formula; space group; case; theory; result; measured
InPN2; P3m1; -; r²SCAN; calculated band gap 0.00 eV; -
LiRuCd2; Fm-3m; -; PET-OMat-S (machine-learned potential); bulk modulus 86 GPa; -
NaH; Fm-3m; +1% (001) biaxial strain; GGA-PBEsol; calculated smallest direct gap 4.429 eV; -
LaLuO3; P3m1; -; B3LYP; calculated smallest direct gap 6.489 eV; LaLuO3 (Pnma): optical gap 5.6 eV (at an unstated temperature, on a single crystal)